Calculated properties

Task: estimate the MACE-MPA-0 (machine-learned potential) result for HfZr₃O₈ (No. 111).
Answer: formation energy -3.54 eV per atom

Task: estimate the PBE result for Ag3Cu3Sn2 (Pmm2).
Answer: formation energy 0.06 eV per atom

Q: What does PW91 give for BiSb3Sn4O14 (R-3m) (remark: doubtful: it includes the strain energy of another functional's geometry)?
A: The formation energy is -1.32 eV per atom.

Task: estimate the PET-OMat-S (machine-learned potential) result for GePbCSn (No. 156).
Answer: formation energy 0.85 eV per atom

Task: estimate the SCAN result for Cd₅Hg₃Te₈ (No. 8) (remark: doubtful: it includes the strain energy of another functional's geometry).
Answer: formation energy -0.35 eV per atom

Task: estimate the SevenNet-l3i5 (machine-learned potential) result for PdAu (Imm2).
Answer: formation energy -0.09 eV per atom

Task: estimate the PBE+U result for NaGd₃F₁₀ (No. 225).
Answer: formation energy -4.19 eV per atom

Task: estimate the PBE+U result for Li₄Ni₃TeO₈ (No. 166).
Answer: formation energy -1.75 eV per atom

Q: What does PBEsol give for Ta₂Nb₃CN₄ (No. 139)?
A: The formation energy is -1.03 eV per atom.

Q: What does PBE give for PrMnB₃C (No. 55)?
A: The formation energy is -0.26 eV per atom.

Task: estimate the AM05 result for PtTa4C4Sn (P3m1) (remark: doubtful: it includes the strain energy of another functional's geometry).
Answer: formation energy 0.17 eV per atom

Q: What does r²SCAN give for La₂Sc₂GeSi (No. 107) (remark: doubtful: it includes the strain energy of another functional's geometry)?
A: The formation energy is -0.74 eV per atom.

Task: estimate the BLYP+D3 result for CdMg₃Se₂Te₂ (No. 6) (remark: doubtful: it includes the strain energy of another functional's geometry).
Answer: formation energy -1.10 eV per atom

Task: estimate the PBE result for Pb2HfZrO6 (P4/mmm).
Answer: formation energy -2.45 eV per atom

Task: estimate the r²SCAN result for PZT 50/50 (No. 123).
Answer: formation energy -2.63 eV per atom

Q: What does PBEsol give for TaNbP₂ (No. 44)?
A: The formation energy is -1.07 eV per atom.

Task: estimate the PBEsol result for MnCoPd (I4mm).
Answer: formation energy 0.10 eV per atom

Q: What does PBEsol give for Ti₂W₂Cu (No. 8)?
A: The formation energy is 0.10 eV per atom.

Task: estimate the PBEsol result for MgHgAsBr (No. 156).
Answer: formation energy -0.42 eV per atom

Task: estimate the PBEsol result for InAl₂P₃ (No. 44).
Answer: formation energy -0.45 eV per atom

Q: What does PBE give for Mg2HfNbO6 (P4/mmm) (remark: doubtful: it includes the strain energy of another functional's geometry)?
A: The formation energy is -2.38 eV per atom.

Q: What does LDA give for ScGe₂SbTe₅ (No. 156) (remark: doubtful: it includes the strain energy of another functional's geometry)?
A: The formation energy is -0.39 eV per atom.

As measured, GeTe (R3m) has a formation enthalpy of -49.6 kJ/mol, or -0.257 eV per atom (at 298 K).
Task: estimate the r²SCAN result for cubic GeTe (Fm-3m).
Answer: formation energy 0.00 eV per atom

Q: What does PET-OMat-S (machine-learned potential) give for Cd3SnTe4 (Pm-3m)?
A: The formation energy is -0.29 eV per atom.

Task: estimate the PET-OMat-S (machine-learned potential) result for SnGeS₄ (No. 164) (remark: doubtful: it includes the strain energy of another functional's geometry).
Answer: formation energy -0.25 eV per atom

Q: What does PET-OMat-S (machine-learned potential) give for Ge₂Sb₂Se₅ (No. 8)?
A: The formation energy is -0.22 eV per atom.

Task: estimate the r²SCAN result for AgIn₃ (No. 65).
Answer: formation energy 0.05 eV per atom

Q: What does PBE give for YSc₂In₂N₅ (No. 65)?
A: The formation energy is -0.92 eV per atom.

Task: estimate the WC result for Sc2Al3BN6 (Cm) (remark: doubtful: it includes the strain energy of another functional's geometry).
Answer: formation energy -1.53 eV per atom

Task: estimate the rev-vdW-DF2 result for Hf₂WS₃Te₃ (No. 8).
Answer: formation energy -0.88 eV per atom

Q: What does r²SCAN give for Hg₃SeTe₂ (No. 156)?
A: The formation energy is -0.20 eV per atom.

Task: estimate the PET-OMAD-S (machine-learned potential) result for Bi₄SeS (No. 156) (remark: doubtful: it includes the strain energy of another functional's geometry).
Answer: formation energy -0.18 eV per atom